Calculated properties

| Crystal | Symmetry | System | Theory | Result | lab value |
|---|---|---|---|---|---|
| Cd2Pb2SSe3 | Cm | P = 1.5 GPa | WC | calculated bandgap energy 0.48 eV | - |
| NiCN2 (nickel cyanamide) | Cmcm | - | LDA | magnetic moment per atom 0.00 Bohr magnetons per atom | - |
| HfSn3S3Se5 | P3m1 | - | HLE17 | threshold energy for strong absorption (10 per micrometer) 1.996 eV; spectral reflectance at 589 nm 32.54 %; refractive index at 589 nm 3.560; absorption index k at 589 nm 0.562; refractive index at 193 nm 2.027; absorption index k at 193 nm 2.224 | - |
| SnCoLa5 | P4/mmm | -3.6% isotropic strain within the (001) plane | PBEsol | average volume per atom 27.0 Å³ per atom | - |
| Mg2C3 | Pnnm | +2% biaxial strain in the (001) plane | LMBJ | effective mass of electrons 0.52 mₑ | - |
| MgTe (magnesium telluride) | P4_2/mnm | uniaxially strained by -1% along [100] | r²SCAN+SOC | average volume per atom 35.1 Å³ per atom | unstrained MgTe (P63mc): volume = 33.00 Å³/atom (diffraction) |
| Zn5Pb3S6Te2 | P3m1 | constrained to the Cd3Zn5S6Te2 lattice | HISS+SOC | calculated bandgap energy 1.10 eV | - |
| Ga4InPSb4 | I-4 | constrained to the InAl4PSb4 lattice | r²SCAN0 | calculated minimum vertical band gap 1.562 eV | - |